Calculated properties

compound; symmetry; system; method; remark; result; measured
CrPb2O5; C2/m; -0.8% uniaxial strain along [100]; DFT (LDA); -; "strain-induced change in total energy 0.221 meV per atom; σ_uniaxial (tensile > 0) -0.585 GPa"; -
Y2InGaO6; P-6m2; -; MACE-MPA-0 (machine-learned potential); -; volume 13.7 A^3/atom; -
TaN; I41md; -1% biaxial strain in the (001) plane; GLLB-SC; -; computed electronic band gap 0.94 eV; unstrained TaN (ε, hexagonal B35): band gap 0 eV (a metal, no gap)
MgCd2Zn2S5; R3m; -; WC; -; computed direct band gap 1.639 eV; -
ordered SnS0.5Se0.5; R-3m; -; DFT-PBE; -; volume 26.3 A^3/atom; -
rock-salt ScN; Fm-3m; +3% uniaxial strain along [001]; RPBE; -; "strain-induced change in total energy 8.821 meV per atom; σ_uniaxial (tensile > 0) 7.688 GPa"; -
PdIr3GeSi; Pmma; at 9 GPa; DFT-PBE; -; volume 14.1 A^3/atom; -
CaZn2; P6/mmm; -2% biaxial strain in the (0001) plane; DFT-r2SCAN; -; volume 21.4 A^3/atom; -
Cu2SeTe; P-6m2; +0.8% uniaxial strain along [0001]; DFT-PBEsol; -; lowest optical phonon frequency at Γ (imaginary shown as negative) 91.64 cm^-1; -
BeCl2; P3_121; -; DFT-PBE; -; computed electronic band gap 6.42 eV; -
ScInO3; R32; -; DFT-PBE; -; lowest optical phonon frequency at Γ (imaginary shown as negative) 147.2 cm^-1; -
Ta3NbN4O4; Cm; -; vdW-DF-C09; -; volume 13.5 A^3/atom; -
C15 LaNi2; Fd-3m; -; DFT-PBEsol; -; volume 15.8 A^3/atom; volume 16.56 Å³/atom (diffraction)
W3MoS7Se; P3m1; -; HSE06@PBE; -; computed electronic band gap 1.23 eV; -
NbWTe4; Pmn2_1; -1.2% biaxial strain in the (100) plane; PBE+D3(BJ); doubtful; strain-induced change in total energy 2.982 meV per atom; -
AgCu2Ge; Pm; -3% uniaxial strain along [010]; DFT-PBE; -; volume 14.7 A^3/atom; -